Computed values

1. BeZnSiGeAs4 (No. 1): AK13 orientationally averaged effective hole mass (harmonic average) 0.284 m₀
2. Zr4NiGaN2 (zirconium nickel gallium nitride) (No. 187), ε_biax = -0.75% in the (0001) plane: PBEsol atomic volume 15.0 Å3/atom
3. ZrRuFeGe (zirconium ruthenium iron germanide) (No. 216): MACE-MPA-0 (machine-learned potential) min. optical phonon freq. at Γ (imag. as negative) 185.5 cm⁻¹
4. SrPtO3 (strontium platinum oxide) (No. 74): r²SCAN a 5.516 Å, lattice constant b 7.916 Å, lattice constant c 5.779 Å, ρ 8.705 g cm⁻³, mean nearest-neighbor separation 2.116 Å
5. Sn4S4SeTe3 (P3m1), +1% biaxial strain in the (0001) plane: r2SCAN+D3(BJ) atomic volume 27.1 Å3/atom
6. NpCl3 (neptunium chloride) (No. 176), +1% [0001] uniaxial strain: PBEsol magnetization M 1.00 μB/atom
7. C18H10Cl2O2S2 (No. 2), [100] axis strained by +1.5%, remaining dimensions unchanged: rVV10 (remark: doubtful) orientationally averaged effective hole mass (harmonic average) 5.004 m₀
8. Fe6Co3PdNi2 (P4/mmm): SevenNet-0 (machine-learned potential) min. optical phonon freq. at Γ (imag. as negative) 43.75 cm⁻¹
9. Pb4BiSbBr2 (No. 10): PET-OMat-S (machine-learned potential) incompressibility 31 GPa
10. In3Al2P2Sb3 (R3m), +2.4% uniaxial strain along [1-100], other dimensions held: PBEsol elastic strain energy 4.417 meV/atom, uniaxial stress σ (positive in tension) 2.119 GPa
11. MnFePt2Ni4 (Pmm2): PET-OMat-S (machine-learned potential) G_H 90.71 GPa, E_VRH 205.1 GPa, Poisson's ratio ν_H in the Hill approximation 0.131, isotropic aggregate V_P 4.174 km s⁻¹, shear sound speed (polycrystalline) 2.721 km s⁻¹, elastic-constant Debye temperature T_D 383.0 K
12. Cr2AlC MAX phase (P63/mmc): SevenNet-0 (machine-learned potential) single-crystal elastic constant C44 51.45 GPa, Poisson's ratio ν_H in the Hill approximation 0.380, isotropic aggregate V_P 6.728 km s⁻¹, shear sound speed (polycrystalline) 2.956 km s⁻¹, elastic-constant Debye temperature T_D 444.8 K [experiment: Poisson's ratio 0.2, longitudinal speed of sound 8000 m/s (approximate, from two later studies), transverse speed of sound 4770 m/s (211 MAX phase), Debye temperature 673 K (polycrystal, calorimetric, low-temperature heat capacity)]
13. TlCu7O4 (thallium copper oxide) (No. 12): PBEsol calculated minimum vertical band gap 0.447 eV
14. Pb4SeSTe2 (No. 82): SevenNet-l3i5 (machine-learned potential) (remark: without LO-TO splitting) top zone-centre optical mode 146 cm⁻¹
15. calcite-type InBO3 (R-3c), -1% uniaxial strain along [1-100]: r²SCAN electron band mass 0.44 m₀
16. Pb5ZnS3Te3 (No. 156), using the Pb5CdS3Te3 cell parameters: r²SCAN median optical transition energy E_med 2.859 eV
17. MnNiSeS (Pmm2), -1% uniaxial strain along [010]: rev-vdW-DF2 electronic density of states near the Fermi level (within about 0.2 eV) 0.550 states/eV per atom, Fermi velocity averaged over the Fermi surface 3.027 10⁵ m/s, elastic strain energy 0.703 meV/atom, uniaxial stress σ (positive in tension) -1.254 GPa
18. Cd4HgSe5 (cadmium mercury selenide) (No. 139): PET-OMat-S (machine-learned potential) (remark: without LO-TO splitting) top zone-centre optical mode 138 cm⁻¹
19. Al3VO7 (aluminum vanadium oxide) (No. 160): SCAN+rVV10 (remark: doubtful: it includes the strain energy of another functional's geometry) heat of formation -3.13 eV/atom
20. Sb2Te3 (I41md), on the lattice of In2Te3: HSE06 onset of the high-absorption region (α ≥ 10/μm) 0.757 eV, R at 589 nm 44.93 %, refractive index at a wavelength of 589 nm 3.563, k (589 nm) 2.249, refractive index at a wavelength of 193 nm 1.029, k (193 nm) 1.625 [experiment: unstrained Sb2Te3 (trigonal, R-3m): refractive index 9]
21. C6Cl2P2S4 (P21/c): HSE06+D3(BJ) (remark: doubtful: it includes the strain energy of another functional's geometry) heat of formation 0.15 eV/atom
22. Ca3Mg2Au2P4 (calcium magnesium gold phosphide) (No. 164), +3.6% shear deformation between [0001] and [1-100]: r²SCAN mean nearest-neighbor separation 2.643 Å, smallest first-neighbour distance of phosphorus 2.447 Å, longest P bond length in the first coordination shell 3.059 Å
23. RuAl2 intermetallic (No. 139), +2% [110] uniaxial strain: PET-OMAD-S+D3(BJ) (machine-learned potential) elastic strain energy 4.709 meV/atom, uniaxial stress σ (positive in tension) 5.527 GPa
24. MnFe5PtCo intermetallic (No. 38), pressure: 7.5 GPa: PBEsol+DMFT maximum PM-phase persistent d-shell moment 2.964 Bohr magnetons, largest instantaneous d-electron local moment 3.279 Bohr magnetons